DFT results

r2SCAN gives the (001) surface of PdSe2 (Pa-3) (9.4 Å film) a work function of 4.95 eV. As measured, PdSe2 (puckered pentagonal layered, Pbca) has a work function of 4.88 eV (film, 20 layers, Kelvin probe force microscopy).
PBE gives the LuTe (10-10) surface (P63/mmc, hexagonal) (10.4 Å film) a work function of 3.41 eV.
r2SCAN+rVV10 predicts that the Hf2Ta3C5 (110) surface (I4/mmm, tetragonal) (4.5 Å film) has a work function of 3.11 eV.
PBEsol gives the LuBa2Cu3O6 (101) surface (P4/mmm, tetragonal) (7.2 Å film) a work function of 3.37 eV.
PBE gives the Ta3CN2 (010) surface (Imm2, orthorhombic) (9.0 Å film) a work function of 4.71 eV.
PBEsol predicts that a neutral antimony-on-selenium antisite defect (Sb_Se) in a sheet of Sb2Se2Te (35-atom cell) (remark: doubtful) has a work function of 5.17 eV.
LDA predicts that a (100) slab of Cu3Sb (about 9 Å thick, with Ag for the outermost Cu) has a work function of 4.62 eV.
PBE predicts that a sheet of NbWSe4 has a work function of 5.35 eV.
LDA gives the (010) surface of FeNiB2 (Pmc21) (11.7 Å film) (remark: doubtful) a work function of 5.45 eV.
PBEsol predicts that the FeB-type TiSi (001) surface (9.9 Å film) has a work function of 4.14 eV.
PBE predicts that the (100) surface of AlSb (I-4m2) (5.5 Å film) has a work function of 4.13 eV. When AlSb (zincblende, F-43m) is measured, the work function is 4.86 eV.
PBE predicts that the LaGa2 (11-20) surface (P6/mmm, hexagonal) (10.7 Å film) has a work function of 3.82 eV.
PBEsol gives the CsCl-type PdAl (110) surface (6.5 Å film) a work function of 4.80 eV.
PBE predicts that the half-Heusler LuPtBi (110) surface (F-43m, cubic) (6.9 Å film) has a work function of 3.77 eV.
PBEsol predicts that the Zr2Ir (101) surface (I4/mcm, tetragonal) (8.5 Å film) has a work function of 3.79 eV.
vdW-DF-cx predicts that the AgIn (11-20) surface (P-6m2, hexagonal) (7.9 Å film) has a work function of 3.95 eV.